Calculated properties

With HSE, we obtain for R-niobium pentoxide (ε_biax = +2% in the (010) plane) a mean atomic volume of 14.2 Å^3/atom. Experimentally, unstrained Nb2O5 (C2/m) has a volume of 14.64 Å³/atom (diffraction). With vdW-DF, we obtain for Rb [Im-3m] a C44 of 3.59 GPa and a Poisson's ratio (Voigt–Reuss–Hill average) of 0.371. Measurements on it find a C44 of 1.7 GPa (bcc, 298 K) and a Poisson's ratio of 0.3 (bcc). With HSE, we obtain for ordered ZnS0.8Te0.2 [I-4, #82] a mean atomic volume of 21.5 Å^3/atom. Calculations on Au1 In3 N4 Sr4 [I4mm, #107] (+1.5% biaxial strain in (001), no Poisson relaxation) with HSE yield a D(E) averaged from about 0.4 eV below to about 0.4 eV above E_F of 0.202 states/eV per atom.